At the HSE06 level, AlAg₂Y (Fm3̄m) (remark: doubtful: it includes the strain energy of another functional's geometry) shows a ΔH_f of -0.4 eV atom⁻¹. According to PBEsol, Pd₂Pt₇ (P3̄1m) has a ΔH_f of 0.0 eV atom⁻¹. According to HSE06, a neutral S vacancy in Hf2S3 (R-3) (30-atom cell) has a density of states within about 0.4 eV of the Fermi energy of 0.308 states/eV per atom. According to HISS, the CoLaGe₂(001) surface (Cmcm) (6.3 Å film) (remark: doubtful: it includes the strain energy of another functional's geometry) has a γ_surf of 1.3 J m⁻². At the PET-OMAD-S (machine-learned potential) level, the Ir₃Nb₂Mg(110) surface (P4/mmm) (6.2 Å film) shows a γ_surf of 2.5 J m⁻². At the r²SCAN+rVV10 level, a two-dimensional (2D) nanosheet of gamma-PdCl₂ (2 layers) shows an electron affinity of 5.6 eV. According to HSE06, neutral Li at an interstitial site in BiCoAsO₅ (P1̄) (32-atom cell, from the pure elements) (remark: doubtful: it includes the strain energy of another functional's geometry) has a ΔE_f of 0.4 eV. At the HISS+SOC level, the (100) surface of Lu2Ni2In (P4/mbm) (3.6 Å film) shows a density of states within about 0.2 eV of the Fermi energy of 0.489 states/eV per atom. According to HSE06, neutral interstitial Ag in Al₃AgNiPt (P3m1) (24-atom cell) (remark: doubtful: a label or description may not fit the structure that was computed) has a density of states within about 0.4 eV of the Fermi energy of 0.263 states/eV per atom. At the r²SCAN+SOC level, the Ga₃VNb₄(101) surface (I4/mcm) (11.1 Å film) (remark: doubtful: it includes the strain energy of another functional's geometry) shows a γ_surf of 2.3 J m⁻². According to TM, a neutral Cu-on-Ni antisite (site 1 of 3) in CoNi3Cu2Al6 (Amm2) (24-atom cell) (remark: doubtful) has a net spin magnetization integrated over the cell of 1.006 Bohr magnetons and a largest on-site spin moment of 0.548 Bohr magnetons. According to rVV10, a W dopant on a Mo site (site 1 of 3) in VMo₃S₃Te₅ (P1) (1 in 6) (remark: doubtful: it relaxed to a cell whose proportions differ from the given one's by over 8%) has a density of states within about 0.4 eV of the Fermi energy of 0.361 states/eV per atom. At the SevenNet-0 (machine-learned potential) level, neutral antisite Sn on the Se sublattice in Sn₃TiS₆Se₂ (C2) (24-atom cell, from the pure elements) shows a ΔE_f of 0.3 eV. According to LDA, the (11-20) surface of Hg4ZnSe2Te3 (R3m) (8.9 Å film) has an ionisation energy of 5.3 eV. At the LDA level, the (11-20) surface of BaMgAuZn (R3m) (9.4 Å film) shows a density of states within about 0.2 eV of the Fermi energy of 0.670 states/eV per atom. At the GFN1-xTB (tight binding) level, B₄AsP₃ (P4̄3m) shows a harmonic mean of the directional hole effective masses of 0.224 m_0, a G_H of 132.9 GPa, a modulus of elasticity (Hill average) of 311.7 GPa, a maximum zone-centre phonon frequency ω_max of the modelled cell of 760.9 cm^-1, a BP–BAs mixing energy (F4̄3m endmembers as reference) of 16.47 meV atom⁻¹ and a ν_H of 0.173. At the HSE06 level, the (110) surface of Hf2MnIr (P4/mmm) (11.2 Å film) shows a density of states within about 0.2 eV of the Fermi energy of 0.205 states/eV per atom, a spin polarization near the Fermi level of -6.16 % and a largest on-site spin moment of 4.232 Bohr magnetons. According to HISS, the Fe₃La₂(101̄0) surface (P3̄m1) (10.5 Å film) has a density of states within about 0.2 eV of the Fermi energy of 0.384 states/eV per atom, a spin polarization near the Fermi level of -5.26 % and a largest on-site spin moment of 2.852 Bohr magnetons. According to PET-OMat-S (machine-learned potential), neutral interstitial Al in AlGa₂N₃ (P31m) (36-atom cell, from the pure elements) has a ΔE_f of 6.9 eV. At the LDA level, Si₂GeO₆ (C2) shows a SiO₂–GeO₂ mixing energy (P3221 endmembers as reference) of 9.795 meV atom⁻¹. At the PET-OMat-S (machine-learned potential) level, a neutral Ba vacancy defect in TaYbBa₂O₆ (I4/mmm) (30-atom cell, from the pure elements) shows a ΔE_f of 8.0 eV. According to PBEsol, the BiInAuNi₃(112̄0) surface (P3m1) (8.8 Å film) has a computed band gap E_g of 0.0 eV. At the HSE06 level, the MoSc₅N₆(010) surface (C2/m) (14.0 Å film) shows a density of states within about 0.2 eV of the Fermi energy of 0.369 states/eV per atom. At the r²SCAN level, NiZrMg (P6̄2m) shows an atomic volume of 17 Å³ per atom. At the HSE06@PBE level, LuLiF₄ (I4₁/a) shows a computed band gap E_g of 10.3 eV. Experimentally, LuLiF4 (I41/a) has a band gap of 11.0 eV (scheelite). According to HSE06, TiAl (Pmma) has a computed band gap E_g of 0.0 eV. In the lab, TiAl (P4/mmm) shows a band gap of 0 eV (metallic, no gap). At the vdW-DF2 level, BiIn₃Sb₂S₆ (Cm) shows a ΔH_f of -0.5 eV atom⁻¹. According to PBEsol, AlCoF₆ (R3̄) has a transverse wave speed c_T in a polycrystalline solid of 3.557 km s⁻¹ and a θ_D from the mean sound velocity of 509.0 K. At the PBEsol level, the SnNiCuAg(010) surface (P2₁/m) (8.6 Å film) shows a density of states within about 0.2 eV of the Fermi energy of 0.477 states/eV per atom. At the r²SCAN level, Ga₃AlCu₄Ir₄Zr₄ (P4̄3m) shows a density of states within about 0.4 eV of the Fermi energy of 0.588 states/eV per atom and a ZrIrCuAl–ZrIrCuGa mixing energy (F4̄3m endmembers as reference) of -0.966 meV atom⁻¹. At the HSE06 level, neutral interstitial Cd in Zn₃Hg₂CdS₆ (P3m1) (48-atom cell) shows a computed largest spacing between adjacent energy levels near the Fermi level of 0.813 eV and a computed highest occupied to lowest unoccupied eigenvalue gap of 0.813 eV. At the r²SCAN level, CuAu₃Mg₂ (Cmmm) shows a ΔH_f of -0.4 eV atom⁻¹.